Task: estimate the DFT (r2SCAN) result for AsBaRh in P63/mmc.
Answer: calculated band gap 0.00 eV

Task: estimate the hybrid DFT (HSE06) result for AgFeF5 in P-1.
Answer: calculated band gap 2.30 eV

Task: estimate the r2SCAN+rVV10 result for MnAl2Te4 in P-42m.
Answer: calculated band gap 1.29 eV

Measurements on AgCuS (room-temperature orthorhombic (beta), Cmc21) find a band gap of 0.9 eV (optical diffuse reflectance).
Task: estimate the DD-r2SCANH with spin-orbit coupling result for AgCuS in Cmcm.
Answer: calculated band gap 0.94 eV

Q: What does DFT-PBE give for P3UZn3 in P63/mmc?
A: The calculated band gap is 0.00 eV.

Q: What does DFT (r2SCAN) give for Co3Mn2Sb in P-3m1?
A: The calculated band gap is 0.00 eV.

Task: estimate the hybrid DFT (HSE06) result for AgAuK2O4 in Amm2.
Answer: calculated band gap 2.30 eV

Task: estimate the DFT (r2SCAN) result for B4Co3Mn in Pmm2.
Answer: calculated band gap 0.00 eV